## HgZn$_2$SSe$_2$ (100) surface (I$\bar{4}$m2), 4.0 Å film
DFT (PBEsol) results
theoretical smallest direct gap: 1.631 eV

## K$_4$ZnSb$_2$ (11$\bar{2}$0) surface (R$\bar{3}$m), 14.8 Å film
HSE06 hybrid DFT results
theoretical smallest direct gap: 1.009 eV

## RhSeI (P21/m), sheet, 1 layer
HSE06+D3 results
theoretical smallest direct gap: 2.061 eV

## BeGeN$_2$ (010) surface (Pna2$_1$), 14.8 Å film
optB86b-vdW results
theoretical smallest direct gap: 2.730 eV
measured: bulk BeGeN2 (Pmc21): band gap 4.9 eV (powder, diffuse reflectance)

## NbGaF$_6$ (001) surface (Fm$\bar{3}$m), 4.5 Å film
HSE06 hybrid DFT results
theoretical smallest direct gap: 5.149 eV

## RhAsTe, (001)-oriented slab, about 12 Å thick
HISS results
theoretical smallest direct gap: 0.799 eV

## Rb$_2$CdF$_4$ (001) surface (I4/mmm), 13.8 Å film
r2SCAN meta-GGA results
theoretical smallest direct gap: 5.494 eV

## Cd3SeTe2 (Cc), (010) surface, 20.2 Å film
HSE06 hybrid DFT results
theoretical smallest direct gap: 1.736 eV